{"compound": "potassium lithium molybdate", "space_group": "I-4", "method": "DFT-r2SCAN", "energy of formation [eV/atom]": -2.29}
{"compound": "AgMnSc2", "space_group": "P4/mmm", "method": "DFT-r2SCAN", "net moment [μB/atom]": 0.49}
{"compound": "Ge4NiPt3Zr4", "space_group": "Pm", "system": "ε_[010] = +1.5%, uniaxial", "method": "DFT-r2SCAN", "calculated band gap [eV]": 0.00}
{"compound": "F6InMnV", "space_group": "P312", "method": "PBEsol+DMFT", "largest lasting moment of a d shell in the paramagnet [μB]": 4.912, "largest instantaneous moment of a d shell [μB]": 4.921}
{"compound": "FeCoPt", "space_group": "P63/mmc", "method": "DFT-r2SCAN", "density of states within about 0.2 eV of the Fermi level [states/eV per atom]": 0.303, "spin polarisation near the Fermi level [%]": -11.57, "largest spin moment on one atom [μB]": 3.093}
{"compound": "O6Pd2Zr", "space_group": "P-31m", "method": "MACE-MPA-0+D3(BJ) (machine-learned potential)", "lowest optical phonon at the zone centre (negative if imaginary) [cm⁻¹]": 154.5}
{"compound": "Pt6YZr", "space_group": "P4/mmm", "method": "MACE-MPA-0 (machine-learned potential)", "energy of formation [eV/atom]": -1.03}
{"compound": "auric chloride", "space_group": "P2_1/c", "system": "biaxially strained by +2.25% in the (001) plane", "method": "r2SCAN+D3(BJ)", "lattice constant a [Å]": 6.621, "lattice constant c [Å]": 6.239, "density [g/cm³]": 4.763, "mean distance to the nearest neighbour [Å]": 2.283, "shortest distance from Cl to its first shell of neighbours [Å]": 2.257, "longest distance from Cl to its first shell of neighbours [Å]": 2.356, "observed": "AuCl3 (P21/c): a = 6.57, b = 11.04, c = 6.44 Å (X-ray cell quoted from Acta Cryst. 11, on the paper's own axes); unstrained AuCl3 (P21/c): density 4.67 g/cm³"}
{"compound": "SSe3Zn4", "space_group": "Amm2", "system": "ε_[010] = -1.5%, uniaxial", "method": "Stillinger-Weber (force field)", "energy relative to the unstrained cell [meV/atom]": 1.380, "uniaxial stress, positive in tension [GPa]": -1.352}
{"compound": "Y4As3P", "space_group": "Pm-3m", "method": "TM", "volume [Å³/atom]": 23.7}
{"compound": "Co4Ti5W", "space_group": "P4/mmm", "system": "at a pressure of 10 GPa", "method": "PET-OMat-S (machine-learned potential)", "volume [Å³/atom]": 13.1}
{"compound": "HfPtSnTe6", "space_group": "P3m1", "method": "rev-vdW-DF2", "volume [Å³/atom]": 29.2}
{"compound": "Ba6O8Sn", "space_group": "Fm-3m", "method": "WC", "lowest optical phonon at the zone centre (negative if imaginary) [cm⁻¹]": 26.27}
{"compound": "Co2SnTi", "space_group": "P4/mmm", "system": "+1% (001) biaxial strain, out-of-plane dimension fixed", "method": "DFT-PBEsol", "net moment [μB/atom]": 0.38, "observed": "unstrained Co2SnTi (Fm-3m): saturation moment per atom 0.49 μB"}
{"compound": "Cl7FeTe", "space_group": "P1", "system": "at a pressure of 4 GPa", "method": "DFT-r2SCAN", "largest spin moment on one atom [μB]": 3.835}
{"compound": "FeLa2LiO6", "space_group": "R-3", "system": "biaxially strained by -2% in the (11-20) plane", "method": "r2SCAN+rVV10", "remark": "not the ground state; doubtful", "mean electron mass [m_e]": 1.40}
{"compound": "Ag3Cd", "space_group": "P6_3/mmc", "system": "biaxially strained by +1.5% in the (0001) plane", "method": "CHGNet 0.3.0 (machine-learned potential)", "energy relative to the unstrained cell [meV/atom]": 1.847, "mean in-plane stress, positive in tension [GPa]": 1.030}
{"compound": "TlSe-type thallium indium sulfide", "method": "PET-OMAD-S (machine-learned potential)", "shear modulus (Hill average) [GPa]": 13.80, "Young's modulus (Hill average) [GPa]": 36.03, "elastic constant C11 [GPa]": 49.63, "elastic constant C12 [GPa]": 15.30, "elastic constant C13 [GPa]": 16.09, "elastic constant C33 [GPa]": 94.76}
{"compound": "BiCa2O6Sc", "space_group": "Fm-3m", "method": "DFT-r2SCAN", "remark": "doubtful", "hole mass (harmonic mean over directions) [m_e]": 1.200}
{"compound": "C10H8Cl2AgI2N2", "space_group": "P-1", "system": "biaxially strained by -3.6% in the (001) plane", "method": "HSE06+D3(BJ)", "volume [Å³/atom]": 12.8}
{"compound": "Co4IrTi", "space_group": "F-43m", "system": "ε_[001] = +1.2%, uniaxial", "method": "DFT-PBEsol", "density of states within about 0.2 eV of the Fermi level [states/eV per atom]": 1.237, "spin polarisation near the Fermi level [%]": -59.98, "largest spin moment on one atom [μB]": 1.467, "energy relative to the unstrained cell [meV/atom]": 1.185, "uniaxial stress, positive in tension [GPa]": 2.970}
{"compound": "PbPtSr", "space_group": "P2_13", "method": "vdW-DF-cx", "remark": "doubtful: it includes the strain energy of another functional's geometry", "energy of formation [eV/atom]": -0.54}
{"compound": "Cd5MgSe2Te4", "space_group": "P3m1", "method": "PET-OMat-S (machine-learned potential)", "lowest optical phonon at the zone centre (negative if imaginary) [cm⁻¹]": 18.66}
{"compound": "Rb2Hg3Ti2S8", "space_group": "P-1", "system": "on the lattice of Rb2Hg3Sn2S8", "method": "DFT-HSE06", "calculated band gap [eV]": 2.91}